First-principles data

crystal  space group  system  functional  remark  result  experiment
Cr<sub>8</sub>Al<sub>3</sub>B  #89  -  r²SCAN  -  D(E) averaged from about 0.4 eV below to about 0.4 eV above E<sub>F</sub> 0.862 states/eV per atom  -
Zr<sub>3</sub>Mg  #47  on the lattice of Zr3Zn  r²SCAN  -  calculated electronic band gap 0.00 eV  -
AcGaF<sub>6</sub>  #166  at 12 GPa  r²SCAN  -  lowest zone-centre optic mode frequency (negative when imaginary) -115.0 1/cm  -
α-SnO  -  -3% uniaxial strain along [110]  optB88-vdW  -  volume 18.9 Å3/atom  unstrained SnO (P4/nmm): volume = 17.46 Å³/atom (diffraction)
InAl<sub>3</sub>P<sub>4</sub>  #38  -  GLLB-SC  -  calculated lowest direct band-gap energy E<sub>dir</sub> 2.581 eV  -
TiCoPtGa  #119  at 4 GPa  GGA-PBEsol  -  volume 13.1 Å3/atom  -
YIrGa<sub>5</sub>  #123  -  GGA-PBEsol  -  bulk modulus 102 GPa  -
MgTe  #216  +1% uniaxial strain along [001]  HSE12  -  calculated electronic band gap 3.50 eV  unstrained MgTe (zincblende, F-43m): band gap = 3.4 eV (direct, low temperature)
Ag<sub>2</sub>GeTe<sub>3</sub>  #36  -  LDA  doubtful: it includes the strain energy of another functional's geometry  enthalpy of formation 0.05 eV/atom  -
GeSi<sub>3</sub>  #122  +3% uniaxial strain along [100]  MACE-MPA-0 (machine-learned potential)  -  E<sub>strained</sub> − E<sub>unstrained</sub> 5.038 meV/atom; σ (uniaxial, tension positive) 2.639 GPa  -
Cd<sub>3</sub>Se<sub>2</sub>Te  #156  +3% biaxial strain in the (0001) plane  HSE06  without LO-TO splitting  maximum zone-center phonon frequency (no LO-TO splitting) 189 1/cm  -
MnPd<sub>7</sub>  #225  -  MACE-MPA-0 (machine-learned potential)  not the ground state  shear modulus (VRH average) 52.41 GPa; aggregate Young's modulus Y (VRH) 140.1 GPa; elastic constant C<sub>11</sub> 180.7 GPa; elastic constant C<sub>12</sub> 124.5 GPa; elastic constant C<sub>44</sub> 79.48 GPa; isotropic Poisson ratio (VRH) 0.337  -
PdNi  #166  -  r²SCAN  -  volume 13.1 Å3/atom  -
Ba4Pd3PtTe4  C2  -  GGA-PBEsol  -  mean separation ⟨d⟩ between palladium and its 3 closest neighbors 2.664 Å; mean separation ⟨d⟩ between platinum and its 3 closest neighbors 2.668 Å  -
Cd<sub>3</sub>SnSe<sub>4</sub>  #121  -  optPBE-vdW  -  effective mass of electrons 0.32 m₀  -
ZrSnSe<sub>4</sub>  #12  on the lattice of ZrTiSe4  r2SCAN+rVV10  -  lowest zone-centre optic mode frequency (negative when imaginary) 40.98 1/cm  -